First-principles data

1. AlBaHSn (P3m1, trigonal): PET-OMat-S+D3(BJ) (machine-learned potential) Hill shear modulus 33.66 GPa, Young's modulus (Voigt–Reuss–Hill average) 79.49 GPa, elastic stiffness constant C11 107.3 GPa, elastic stiffness constant C12 21.81 GPa, elastic stiffness constant C13 22.69 GPa, elastic stiffness constant C33 49.00 GPa
2. K2LiNaS2 (P-4m2, tetragonal): PET-MAD-S 1.6 (machine-learned potential) Hill shear modulus 14.49 GPa, Young's modulus (Voigt–Reuss–Hill average) 37.05 GPa, elastic stiffness constant C11 52.39 GPa, elastic stiffness constant C12 11.05 GPa, elastic stiffness constant C13 21.25 GPa, elastic stiffness constant C33 39.43 GPa
3. Y2GeBr2 (R-3m): rVV10 Hill shear modulus 17.61 GPa, Young's modulus (Voigt–Reuss–Hill average) 44.37 GPa, elastic stiffness constant C11 76.71 GPa, elastic stiffness constant C12 21.44 GPa, elastic stiffness constant C13 14.99 GPa
4. AlAs2Ga2P (I-4m2, tetragonal): PET-MAD-S 1.6 (machine-learned potential) Hill shear modulus 42.57 GPa, Young's modulus (Voigt–Reuss–Hill average) 106.0 GPa, elastic stiffness constant C11 134.9 GPa, elastic stiffness constant C12 23.02 GPa, elastic stiffness constant C13 50.12 GPa, elastic stiffness constant C33 108.9 GPa
5. Cl5CsRb4 (Immm, orthorhombic): PET-OMAD-S (machine-learned potential) Hill shear modulus 7.89 GPa, Young's modulus (Voigt–Reuss–Hill average) 20.24 GPa, highest zone-center phonon frequency of the computed cell 149.4 cm⁻¹, Poisson's ratio (Voigt–Reuss–Hill average) 0.283, speed of sound (longitudinal, polycrystalline) 2.952 km/s, polycrystalline shear wave velocity 1.625 km/s
6. BaNi2O8Sr5 (C2, monoclinic): DFT (PBEsol) Hill shear modulus 46.76 GPa, Young's modulus (Voigt–Reuss–Hill average) 119.6 GPa, highest zone-center phonon frequency of the computed cell 631.6 cm⁻¹, maximum spin magnetic moment on a single atom 1.238 Bohr magnetons, mixing enthalpy with respect to R-3c Ba3NiO4 and R-3c Sr3NiO4 9.940 meV/atom, Poisson's ratio (Voigt–Reuss–Hill average) 0.279
7. Cd3SSeTe (P3m1, trigonal): Stillinger-Weber (force field) Hill shear modulus 27.52 GPa, Young's modulus (Voigt–Reuss–Hill average) 69.77 GPa, elastic stiffness constant C11 86.01 GPa, elastic stiffness constant C12 31.09 GPa, elastic stiffness constant C13 30.04 GPa, elastic stiffness constant C33 96.77 GPa
8. CoCuInTi (F-43m, cubic): PET-OMat-S (machine-learned potential) Hill shear modulus 36.07 GPa, Young's modulus (Voigt–Reuss–Hill average) 99.19 GPa, elastic stiffness constant C11 156.8 GPa, elastic stiffness constant C12 120.0 GPa, elastic stiffness constant C44 56.47 GPa, Poisson's ratio (Voigt–Reuss–Hill average) 0.375
9. zinc-blende GaN (F-43m), at 3 GPa: DFT (r2SCAN) Hill shear modulus 113.3 GPa, Young's modulus (Voigt–Reuss–Hill average) 287.9 GPa, elastic stiffness constant C11 293.9 GPa, elastic stiffness constant C12 166.5 GPa, elastic stiffness constant C44 166.6 GPa; vs measured: GaN (F-43m): Young's modulus = 293 GPa (film, Berkovich nanoindentation), C12 = 149 GPa (film, 515 nm, 295 K, surface Brillouin scattering), C44 = 157.7 GPa (film, 515 nm, 295 K, surface Brillouin scattering); GaN (F-43m) at ambient pressure: C11 = 285 GPa (4.7 K, picosecond acoustics); GaN (hexagonal, P63mc) at ambient pressure: shear modulus = 121 GPa (Voigt average of measured single-crystal stiffnesses)
10. O2Sb2Se (I4/mmm, tetragonal): SevenNet-0 (machine-learned potential) Hill shear modulus 24.10 GPa, Young's modulus (Voigt–Reuss–Hill average) 65.53 GPa, elastic stiffness constant C11 134.8 GPa, elastic stiffness constant C12 80.28 GPa, elastic stiffness constant C13 44.83 GPa, elastic stiffness constant C33 107.0 GPa
11. As3Fe4PTe4 (P1, triclinic): MACE-MPA-0 (machine-learned potential) Hill shear modulus 73.47 GPa, Young's modulus (Voigt–Reuss–Hill average) 163.4 GPa, highest zone-center phonon frequency of the computed cell 311.7 cm⁻¹, mixing enthalpy with respect to P21/c FePTe and P21/c FeAsTe 3.859 meV/atom, Poisson's ratio (Voigt–Reuss–Hill average) 0.112, speed of sound (longitudinal, polycrystalline) 4.637 km/s
12. Au2In (I4/mmm, tetragonal): PET-OMAD-S (machine-learned potential) Hill shear modulus 9.80 GPa, Young's modulus (Voigt–Reuss–Hill average) 28.51 GPa, elastic stiffness constant C11 101.8 GPa, elastic stiffness constant C12 92.81 GPa, elastic stiffness constant C13 100.5 GPa, elastic stiffness constant C33 215.6 GPa
13. Mg2SiTe4 (I-42m, tetragonal): PET-MAD-S 1.6 (machine-learned potential) Hill shear modulus 10.76 GPa, Young's modulus (Voigt–Reuss–Hill average) 28.12 GPa, elastic stiffness constant C11 38.93 GPa, elastic stiffness constant C12 12.00 GPa, elastic stiffness constant C13 21.57 GPa, elastic stiffness constant C33 29.95 GPa
14. CuCd2GaS4 (I-4): PET-OMAD-S (machine-learned potential) Hill shear modulus 24.06 GPa, Young's modulus (Voigt–Reuss–Hill average) 64.80 GPa, elastic stiffness constant C11 90.98 GPa, elastic stiffness constant C12 62.12 GPa, elastic stiffness constant C13 60.64 GPa, elastic stiffness constant C33 85.83 GPa
15. BaCo2Si2 (I4/mmm): PET-OMat-S (machine-learned potential) Hill shear modulus 48.79 GPa, Young's modulus (Voigt–Reuss–Hill average) 120.3 GPa, elastic stiffness constant C11 154.1 GPa, elastic stiffness constant C12 50.69 GPa, elastic stiffness constant C13 45.08 GPa, elastic stiffness constant C33 100.3 GPa
16. CaAgAsO4 (I-4): MACE-MPA-0 (machine-learned potential) Hill shear modulus 9.28 GPa, Young's modulus (Voigt–Reuss–Hill average) 26.06 GPa, elastic stiffness constant C11 63.46 GPa, elastic stiffness constant C12 41.32 GPa, elastic stiffness constant C13 40.46 GPa, elastic stiffness constant C33 46.36 GPa